We ran vdW-DF-C09 on Y2SiC2N6 (space group C2/m) and found that its directionally averaged hole effective mass (harmonic mean) is 1.244 m₀.

We ran rMS-RPBEl on SrAlGa4 (space group P6/mmm) and found that its formation energy is -0.28 eV atom⁻¹.

When RbCl2 (space group I4/mmm) is calculated with r2SCAN+D4, the calculated minimum vertical band gap is 2.705 eV.

When Ir2PdAl3 (space group P4/mmm) is calculated with HSE06, the calculated energy gap is 0.00 eV.

We ran PBEsol on Zn3Cd3S2Se4 (space group P3m1) (-1.6% uniaxial deformation along [1-100]) (remark: without LO-TO splitting) and found that its maximum zone-center phonon frequency (no LO-TO splitting) is 317 1/cm.

We ran PET-MAD-S 1.6 (machine-learned potential) on SnPb3S4 (space group R-3m) (4 GPa) and found that its softest optical mode frequency at q = 0 (negative if unstable) is 43.38 1/cm.

When In4PAs2Sb (space group P-4m2) is calculated with PBEsol (remark: without LO-TO splitting), the maximum zone-center phonon frequency (no LO-TO splitting) is 288 1/cm.

We ran PET-OMAD-S (machine-learned potential) on RhSn2 (space group Fm-3m) and found that its volume is 21.0 Å^3/atom. Measurements on RhSn2 (I4/mcm) find a volume of 19.37 Å³/atom (diffraction).

When Sr2Si2AsP3 (space group C2) is calculated with HSE06 (remark: doubtful), the electron band mass is 0.41 m₀.

We ran SOGGA on ScNi4Au (space group F-43m) and found that its volume is 12.6 Å^3/atom.

We ran MS-B86bl on AgLa2Si (space group Pmmm) and found that its electronic density of states near the Fermi level (within about 0.2 eV) is 0.719 states/eV per atom and its mean Fermi speed is 3.555 10⁵ m/s.

We ran PBEsol on GaPt2Zr2Sb (space group I-42d) (4 GPa) and found that its softest optical mode frequency at q = 0 (negative if unstable) is 100.5 1/cm.

We ran LDA on rhombohedral antimony telluride (space group R-3m) (shear strain of +2.4% between the [1-100] and [11-20] directions) (remark: without LO-TO splitting) and found that its maximum zone-center phonon frequency (no LO-TO splitting) is 167 1/cm. Measurements on unstrained Sb2Te3 (R-3m) find a highest zone-centre phonon of 166.4 cm⁻¹ (Raman).

When CuNi2PdSc4 (space group R-3m) (+0.5% (10-10) biaxial strain) is calculated with PBEsol, the softest optical mode frequency at q = 0 (negative if unstable) is 73.88 1/cm.

When BaEu4Cd (space group P4/mmm) is calculated with HSE06 (remark: doubtful: it relaxed to a cell whose proportions differ from the given one's by over 8%), the volume is 47.4 Å^3/atom.

When MoNb (space group Pm-3m) is calculated with AM05, the calculated energy gap is 0.00 eV.

We ran DD-r2SCANH on NbCuO3 (space group C2/m) (+0.8% (001) biaxial strain) and found that its calculated minimum vertical band gap is 2.477 eV. Experiment gives unstrained NbCuO3 (C2/m) a smallest direct gap of 2.09 eV (powder, diffuse reflectance).

We ran PBEsol on Zr3Cu4Ga2 (space group P-62m) and found that its bulk modulus B is 140 GPa.

When α-IrV (space group Cmmm) (-1% uniaxial deformation along [100]) is calculated with HSEsol, the calculated energy gap is 0.00 eV.

We ran PBEsol on TiCu3Al4 (space group P4/mmm) and found that its formation energy is -0.23 eV atom⁻¹.

We ran vdW-DF2 on Ag3HfS4 (space group P-43m) (remark: without LO-TO splitting) and found that its maximum zone-center phonon frequency (no LO-TO splitting) is 335 1/cm.

We ran rVV10 on MoSTe (space group Cm) (ε = +3% along [010], all other strain components zero) and found that its softest optical mode frequency at q = 0 (negative if unstable) is 74.77 1/cm.

We ran MS-PBEl on SnCs2P2 (space group Ibam) and found that its volume is 39.7 Å^3/atom.

We ran r²SCAN on MoTa5CN5 (space group P3m1) and found that its volume is 10.8 Å^3/atom.